Calculations on Li2PtO3 (space group C2/m) with r2SCAN meta-GGA yield a volume of 9 Å³/atom.
Calculations on monoclinic MnBr₂·2H₂O (space group C2/m, No. 12) with r2SCAN+U+rVV10 yield a volume of 14 Å³/atom.
Calculations on kermesite (Sb₂OS₂) with r2SCAN+rVV10 yield a volume of 22 Å³/atom. Experimentally, it has a volume of 22.01 Å³/atom (diffraction).
With r2SCAN+rVV10, we obtain for Ba2Ca2SbAsO (space group I4mm) a volume of 28 Å³/atom.
With r2SCAN meta-GGA, we obtain for tetragonal Nb1 O6 Sc1 Sn1 (space group P4₂nm, No. 102) a volume of 12 Å³/atom.
Calculations on triclinic Cl3 V1 (space group P1̄, No. 2) with r2SCAN+U+rVV10 yield a volume of 23 Å³/atom. In experiments on Cl3 V1 (R-3), the volume is 22.62 Å³/atom (diffraction).
Calculations on tetragonal Cd1 Ge1 In2 N4 (space group I4̄2m, No. 121) with r2SCAN meta-GGA yield a volume of 14 Å³/atom.
Calculations on In2Cr3O8 (space group C2/m) with r2SCAN+U yield a volume of 11 Å³/atom.
Calculations on tetragonal Fe2 La1 P2 (space group I4/mmm, No. 139) with r2SCAN meta-GGA yield a volume of 17 Å³/atom.